Simulation summary

Task: estimate the PBEsol result for Hf3PtS4Te4 in R3m, rhombohedral.
Answer: cell volume per atom 25.5 Å³/atom

Q: What does r²SCAN give for Mn7Pd9 in I4/mmm, tetragonal (under an applied pressure of 3 GPa) (remark: not the ground state)?
A: The cell volume per atom is 14.8 Å³/atom.

Q: What does PBEsol give for Hf2Pd3Au4 in C2/m, monoclinic (under uniaxial strain of +2.4% in the [010] direction)?
A: The cell volume per atom is 16.6 Å³/atom.

Q: What does r²SCAN+D3(BJ) give for C10Br22 in P-1, triclinic (remark: doubtful: the cells may differ in a second way, such as a distortion that only some of them made, so their differences needn't come from the stated change)?
A: The cell volume per atom is 25.0 Å³/atom.

Q: What does r²SCAN give for Hg2PoTe in P4/mmm (+3% uniaxial strain along [110])?
A: The cell volume per atom is 29.8 Å³/atom.

Task: estimate the HISS result for Rh4AgCu in Amm2, orthorhombic.
Answer: cell volume per atom 13.9 Å³/atom

Q: What does SevenNet-l3i5+D3(BJ) (machine-learned potential) give for In4GaScN6 in P3, trigonal?
A: The cell volume per atom is 14.7 Å³/atom.

Q: What does PBEsol give for Sn6AlGaN2 in Amm2, orthorhombic?
A: The cell volume per atom is 20.0 Å³/atom.

Q: What does PET-MAD-S 1.6+D3(BJ) (machine-learned potential) give for In3AlP2Sb2 in Amm2, orthorhombic?
A: The cell volume per atom is 28.2 Å³/atom.

Q: What does PBEsol give for MnAg5 in Cmmm, orthorhombic?
A: The cell volume per atom is 16.3 Å³/atom.

Task: estimate the r²SCAN result for TaNb10 in C2/m, monoclinic (under an applied pressure of 10 GPa).
Answer: cell volume per atom 17.1 Å³/atom

Q: What does PBEsol give for Mg2Pb2SnSe5 in I4/mmm (at 4 GPa)?
A: The cell volume per atom is 23.5 Å³/atom.

Q: What does SevenNet-l3i5 (machine-learned potential) give for Ta4N5 in I4/m?
A: The cell volume per atom is 11.4 Å³/atom.

Task: estimate the r²SCAN result for Ca2Cu2ZnO2S2 in I4/mmm (-1.5% biaxial strain in the (100) plane).
Answer: cell volume per atom 14.3 Å³/atom

Task: estimate the r²SCAN+D3(BJ) result for SbPTe3 in C2/m, monoclinic.
Answer: cell volume per atom 30.4 Å³/atom

Task: estimate the r²SCAN result for YRh3B2 in P6/mmm, hexagonal.
Answer: cell volume per atom 13.1 Å³/atom

Task: estimate the PET-OMat-S (machine-learned potential) result for Nb4Mn4Ru4Al3Ga in P-43m.
Answer: cell volume per atom 14.3 Å³/atom

Task: estimate the PET-OMat-S (machine-learned potential) result for NiAg3InBi in P3m1, trigonal.
Answer: cell volume per atom 19.8 Å³/atom

Task: estimate the r²SCAN result for NaIrF6 in R-3m, rhombohedral.
Answer: cell volume per atom 13.2 Å³/atom

Task: estimate the PBEsol result for Zn4InPbSi2As8 in Amm2, orthorhombic.
Answer: cell volume per atom 23.3 Å³/atom

Q: What does BEEF-vdW give for Ti5Al11 in P4mm, tetragonal (under uniaxial strain of +3.6% in the [110] direction)?
A: The cell volume per atom is 16.2 Å³/atom.

When C6H4ClNO2 (P1) at ambient pressure is measured, the volume is 11.08 Å³/atom (90 K, diffraction).
Task: estimate the HSE06+D3(BJ) result for C6H4ClNO2 in P1 (at 6 GPa).
Answer: cell volume per atom 8.7 Å³/atom

Task: estimate the EAM (force field) result for FeCo8 in I4/mmm, tetragonal (under uniaxial strain of +1% in the [100] direction).
Answer: cell volume per atom 11.2 Å³/atom

Q: What does EAM (force field) give for Co6NiPd in Pm (Pm order with 56% unlike pairs)?
A: The cell volume per atom is 11.6 Å³/atom.